{"formula": "Ca4 H14 Mg3", "sg": "P31m, no. 157", "case": "neutral magnesium antisite on the calcium site (site 2 of 2), supercell size: 63 atoms", "xc": "GGA-PBEsol", "calculated widest gap near the Fermi level [eV]": 2.876, "calculated gap between filled and empty levels [eV]": 2.876}
{"formula": "FrTe", "sg": "Pbam", "case": "Se substituting for Te, 1 in 16", "xc": "sX-LDA", "calculated widest gap near the Fermi level [eV]": 1.347, "calculated gap between filled and empty levels [eV]": 1.347}
{"formula": "Cd3 Te7 Zn4", "sg": "P1, no. 1", "xc": "DD-r²SCANH", "calculated widest gap near the Fermi level [eV]": 2.002, "calculated gap between filled and empty levels [eV]": 2.002}
{"formula": "Cd2 Mg1 Se3", "sg": "P1, no. 1", "case": "chlorine substituting for selenium (site 1 of 6), site fraction 1/12", "xc": "r²SCAN+D3(BJ)", "calculated widest gap near the Fermi level [eV]": 1.405, "calculated gap between filled and empty levels [eV]": 0.000}
{"formula": "hexagonal InGaO3", "sg": "P63/mmc", "case": "Fe substituting for Ga, 1 in 6", "experiment": "undoped InGaO3 (β-Ga2O3 type, C2/m): band gap 3.3 eV (approximate)", "xc": "DD-r²SCANH", "calculated widest gap near the Fermi level [eV]": 3.872, "calculated gap between filled and empty levels [eV]": 3.872, "net spin moment of the cell [μB]": 5, "largest spin moment on one atom [μB]": 4.241}
{"formula": "Al1 As5 B2 Ga2", "sg": "R3m, no. 160", "case": "neutral arsenic vacancy (next to 3 Al and 1 Ga), supercell size: 30 atoms", "xc": "HSE", "calculated widest gap near the Fermi level [eV]": 0.577, "calculated gap between filled and empty levels [eV]": 0.000}
{"formula": "Ag1 Ga1 Te2", "sg": "I-42d, no. 122", "case": "scandium substituting for silver, site fraction 1/8", "experiment": "undoped Ag1 Ga1 Te2 (I-42d): band gap 1.32 eV", "xc": "GGA-PBEsol", "calculated widest gap near the Fermi level [eV]": 0.411, "calculated gap between filled and empty levels [eV]": 0.000}
{"formula": "Ga3 Ge2 O14 Pb3 Sb1", "sg": "P321, no. 150", "xc": "DD-r²SCANH", "calculated widest gap near the Fermi level [eV]": 4.752, "calculated gap between filled and empty levels [eV]": 4.752}
{"formula": "Ba3 O9 Sr1 Ta2", "sg": "P63/m, no. 176", "case": "fluorine substituting for oxygen (5-fold site), site fraction 1/18", "xc": "HSE", "remark": "doubtful: a missing or small moment may come from starting with too little spin, or none", "calculated widest gap near the Fermi level [eV]": 4.721, "calculated gap between filled and empty levels [eV]": 0.000}
{"formula": "SrCaMo2O8", "sg": "I-4m2", "case": "neutral Sr interstitial, 36-atom cell", "xc": "r²SCAN", "remark": "doubtful", "calculated widest gap near the Fermi level [eV]": 3.112, "calculated gap between filled and empty levels [eV]": 0.557}
{"formula": "SrCrF5", "sg": "C2/c", "case": "Cl substituting for F (site 3 of 3), 1 in 20", "xc": "HSE", "calculated widest gap near the Fermi level [eV]": 4.361, "calculated gap between filled and empty levels [eV]": 4.361, "net spin moment of the cell [μB]": 12, "largest spin moment on one atom [μB]": 2.554}
{"formula": "ZnIn2VO6", "sg": "P1", "case": "Se substituting for O (site 3 of 6), 1 in 18", "xc": "r²SCANh", "calculated widest gap near the Fermi level [eV]": 1.941, "calculated gap between filled and empty levels [eV]": 1.941, "net spin moment of the cell [μB]": 3, "largest spin moment on one atom [μB]": 1.004}
{"formula": "ordered In0.5Ga0.5N", "sg": "P-4m2, no. 115", "experiment": "In0.5Ga0.5N (alloy, wurtzite, P63mc): band gap 1.75 eV (film, 295 K, optical absorption)", "xc": "PBE0-1/3", "calculated widest gap near the Fermi level [eV]": 2.749, "calculated gap between filled and empty levels [eV]": 2.749}
{"formula": "tetragonal LaVO4", "case": "palladium substituting for vanadium, site fraction 1/6", "experiment": "LaVO4 (P21/c): optical gap 3.4 eV (roughly, from a Tauc plot that assumes an indirect gap, at room temperature, by diffuse reflectance, on a polycrystal)", "xc": "r²SCAN", "calculated widest gap near the Fermi level [eV]": 1.171, "calculated gap between filled and empty levels [eV]": 0.849}
{"formula": "stannite Cu2CdSnS4", "case": "silver substituting for copper, site fraction 1/8", "experiment": "undoped Cu2CdSnS4 (I-42m): band gap 1.38 eV", "xc": "GGA-PBEsol", "calculated widest gap near the Fermi level [eV]": 0.410, "calculated gap between filled and empty levels [eV]": 0.000}
{"formula": "As5 B6 Sb1", "sg": "Pm, no. 6", "case": "aluminum substituting for boron (site 6 of 6), site fraction 1/24", "xc": "r²SCAN", "calculated widest gap near the Fermi level [eV]": 1.051, "calculated gap between filled and empty levels [eV]": 1.051}
{"formula": "Cs1 F4 Fe1", "sg": "P4/nmm, no. 129", "case": "neutral iron vacancy, supercell size: 24 atoms", "xc": "SCAN+rVV10", "remark": "not the ground state", "calculated widest gap near the Fermi level [eV]": 0.660, "calculated gap between filled and empty levels [eV]": 0.660}
{"formula": "Al2 B2 P3 Sb1", "sg": "R3m, no. 160", "xc": "SCAN", "calculated widest gap near the Fermi level [eV]": 0.848, "calculated gap between filled and empty levels [eV]": 0.848}
{"formula": "Bi1 I6 In2 Na1", "sg": "R3, no. 146", "xc": "DSH", "calculated widest gap near the Fermi level [eV]": 3.124, "calculated gap between filled and empty levels [eV]": 3.124}
{"formula": "Cd6 O8 Sn1", "sg": "Fm-3m, no. 225", "case": "neutral oxygen vacancy (5-fold site), supercell size: 30 atoms", "xc": "DD-RSH-CAM", "calculated widest gap near the Fermi level [eV]": 0.701, "calculated gap between filled and empty levels [eV]": 0.701}
{"formula": "MgPb2Se3", "sg": "P-3m1", "xc": "HSE", "calculated widest gap near the Fermi level [eV]": 0.635, "calculated gap between filled and empty levels [eV]": 0.635}
{"formula": "beta-Ga2Se3", "sg": "Cc, no. 9", "case": "nickel substituting for gallium (site 2 of 2), 25% Ni doping", "experiment": "undoped Ga2Se3 (β, Cc): band gap 1.98 eV (300 K, indirect, optical absorption)", "xc": "HSE", "calculated widest gap near the Fermi level [eV]": 0.992, "calculated gap between filled and empty levels [eV]": 0.000}
{"formula": "C6 K2 N6 Pt1", "sg": "P-31m, no. 162", "xc": "HSE12", "calculated widest gap near the Fermi level [eV]": 7.818, "calculated gap between filled and empty levels [eV]": 7.818}
{"formula": "Cd5 Mg1 Te7 Zn1", "sg": "R3m, no. 160", "case": "chlorine substituting for tellurium (site 5 of 7), site fraction 1/21", "xc": "mBEEF", "remark": "doubtful", "calculated widest gap near the Fermi level [eV]": 0.950}